First-principles data

tetragonal ZrHfGe₂O₈ [I4̄], (100) in-plane biaxial strain of +3%; HSE06@PBE; calculated smallest direct gap: 5.604 eV
cubic Pd₃La₃As₄ [I4̄3d]; MACE-MPA-0 (machine-learned potential); cell volume per atom: 23 Å3/atom
monoclinic SnTiTe₄ [P2/m], uniaxially strained by +2% along [010], zero transverse strain; PBE+D3(BJ); mean nearest-neighbour (NN) spacing: 2.799 angstrom; shortest Ti–X distance (X in the first shell): 2.746 angstrom; longest Ti–neighbour distance in the first coordination sphere: 2.784 angstrom
trigonal Mg₃SeTe₂ [P3m1], (0001) in-plane biaxial strain of +1%; LDA; cell volume per atom: 31 Å3/atom
hexagonal NaI [P6₃/mmc]; r2SCAN+D4; relative energy (rocksalt phase = 0): 61.96 meV/atom
NiPdMn2Co4O8 [C2/m]; GGA-PBE; density of states within about 0.4 eV of the Fermi energy: 0.393 states/eV per atom; spin polarization near the Fermi level: -1.91 %
orthorhombic TaTiSi₄ [F222]; optB86b-vdW; calculated energy gap: 0.0 eV
tetragonal ordered Hf₀.₅Ti₀.₅O₂ [I4̄m2], strained +1.5% in shear between [110] and [001]; GGA-PBE (remark: doubtful: the cells may differ in a second way, such as a distortion that only some of them made, so their differences needn't come from the stated change); elastic strain energy: -1.204 meV/atom; shear stress τ: 0.842 GPa
cubic Sn₃Na [Pm3̄m], in the unit cell of NaPb₃; MACE-MPA-0 (machine-learned potential); isotropic aggregate VP: 2.487 km/s; transverse sound velocity vt of the polycrystalline aggregate: 1.289 km/s; Debye characteristic temperature from elastic data: 138.5 K
hexagonal Au₂Th [P6/mmm], P = 1.5 GPa; r²SCAN; density of states within about 0.2 eV of the Fermi energy: 0.556 states/eV per atom; mean magnitude of the group velocity on the Fermi surface: 5.233 10⁵ m/s
tetragonal CuAgIn₂Cl₈ [P4̄]; SevenNet-l3i5 (machine-learned potential) (remark: doubtful: it relaxed to a cell whose proportions differ from the given one's by over 8%); elastic tensor component C44: 2.69 GPa
tetragonal Hf₃PbBa₂O₉ [P4/mmm]; GGA-PBE (remark: doubtful); reciprocal of the direction-averaged inverse hole effective mass: 1.661 m_e
monoclinic Al₁₀Cu₃PtRh [Pm]; GGA-PBEsol; calculated energy gap: 0.0 eV
NaCl-type LaS; r²SCAN; cell volume per atom: 26 Å3/atom; vs expt.: volume 25.08 Å³/atom (diffraction)
Pt₃TeSSe₄, two-dimensional structure, uniaxially strained by +1.6% along a shortest lattice vector; GGA-PBEsol; calculated energy gap: 1.2 eV
monoclinic Nb₂Ta₂CN₃ [Cm], +3% [100] uniaxial strain; GGA-PBE; cell volume per atom: 11 Å3/atom
rhombohedral HfTi₂SrO₆ [R32]; SevenNet-l3i5 (machine-learned potential); ΔHf: -2.9 eV atom⁻¹
TaS₂, two-dimensional structure; PW91 (remark: without LO-TO splitting); highest optical phonon frequency at Γ: 385 cm-1
Hf2TaNbC4 [I4/mmm]; PET-OMAD-S (machine-learned potential); bulk modulus K: 260 GPa
orthorhombic Al₆P₅As [C222]; PET-OMat-S (machine-learned potential) (remark: without LO-TO splitting); highest optical phonon frequency at Γ: 438 cm-1
trigonal VSe₂ [P3̄m1]; LDA (remark: not the ground state); cell volume per atom: 18 Å3/atom
YSc2Al3N6 [C2/m], +2% biaxial strain in the (001) plane, other dimensions held; r²SCAN; conduction-band effective mass: 0.40 m_e
cubic PtS₂ [Pa3̄]; PBE+D3(BJ); ΔHf: -0.2 eV atom⁻¹; vs expt.: PtS2 (P-3m1): formation enthalpy -26.4 kcal/mol (298 K)
InGaPAs [R3m]; r²SCAN; ΔHf: -0.4 eV atom⁻¹